First-principles data

compound  space group  system  method  result  lab value
Al₃PAs₂  I4̄m2, No. 119  (001) plane strained biaxially by +2%, remaining dimensions unchanged  PBEsol  calculated direct band gap 1.721 eV  -
Hg₃Mg₃Se₅Te  P3m1, No. 156  -  HSE06  calculated direct band gap 0.330 eV; hole effective mass (harmonic mean over directions) 0.206 mₑ  -
YVS4  P-1  at 3 GPa  HSE06+D3  calculated direct band gap 2.316 eV  -
zinc indium bismuth telluride (ZnIn₃BiTe₄)  P1, No. 1  -  HSEsol  calculated direct band gap 1.109 eV  -
altaite (PbTe)  -  uniaxially strained by +2.25% along [110], zero transverse strain  N12  calculated direct band gap 0.779 eV  unstrained PbTe (rocksalt, Fm-3m): smallest direct gap = 0.32 eV (300 K, direct)
BaZnAsF  P4/nmm  -  HSE06@PBE  calculated direct band gap 0.965 eV  -
KGaGeSeS3  P1  -  HSE06  calculated direct band gap 3.513 eV  -
LuAsO₄  P2/c, No. 13  same cell size and shape as LuVO₄  RS-DDH  calculated direct band gap 5.333 eV  -
Zn2GeSiSb4  I-4  -  PBE0  calculated direct band gap 1.469 eV  -
BaSeSO6  R3  +1.6% biaxial strain in the (0001) plane  HSE06+D3  calculated direct band gap 5.529 eV; E_strained − E_unstrained 1.297 meV atom⁻¹; average in-plane stress (σ_xx + σ_yy)/2 (tensile > 0) 0.927 GPa  -
magnesium beryllium sulfide (Mg₃BeS₄)  R3̄m, No. 166  -  HSE06  calculated direct band gap 3.694 eV  -
indium gallium aluminum arsenide (InGaAlAs₃)  Imm2, No. 44  -  HSE06  calculated direct band gap 1.320 eV  -
CaMgO2  Pmmn  +2.4% biaxial strain in the (001) plane, other dimensions held  HSE06  calculated direct band gap 5.516 eV  -
Cd3STe2  P3m1  -  r2SCAN+rVV10  calculated direct band gap 0.527 eV  -
potassium iridium selenide (KIrSe₂)  R3m, No. 160  -  SCAN  calculated direct band gap 1.373 eV  -
Be₄CdSSe₄  I4̄m2, No. 119  -  HSE06  calculated direct band gap 3.220 eV  -
potassium lithium aluminum hydride (K₂LiAlH₆)  Fm3̄m, No. 225  under an applied pressure of 4.5 GPa  QSGW  calculated direct band gap 6.659 eV  -
scheelite-type VLuO₄  -  -  HSE06  calculated direct band gap 4.331 eV  VLuO4 (I41/amd): band gap = 3.87 eV (luminescence excitation spectra)
Cs2Na2SIBr  I4mm  -  r2SCAN  calculated direct band gap 2.719 eV  -
magnesium zinc phosphide (MgZn₂P₂)  P3̄m1, No. 164  -  HSE06  calculated direct band gap 2.056 eV; hole effective mass (harmonic mean over directions) 0.295 mₑ; Hill-averaged shear modulus G_H 41.84 GPa; Hill-averaged Young's modulus 106.4 GPa; elastic modulus C11 157.7 GPa; elastic modulus C12 54.88 GPa  -
Al₄AsSb₃  I4̄2m, No. 121  same cell size and shape as Ga₄AsSb₃  HSE06  calculated direct band gap 1.671 eV  -
silver indium gallium telluride (Ag₂InGaTe₄)  I4̄2m, No. 121  -  HSE06  calculated direct band gap 0.605 eV  AgGa0.5In0.5Te2 (alloy, I-42d): band gap = 1.12 eV (film, 295 K, optical absorption edge)
Al2Te5  Cmc21  -  HSE06+D3(BJ)  calculated direct band gap 1.547 eV  -
GaAlAsSb  R3m  +4.5% shear strain between [11-20] and [0001]  PBEsol0  calculated direct band gap 1.075 eV; E_strained − E_unstrained 5.582 meV atom⁻¹; shearing stress 1.571 GPa  -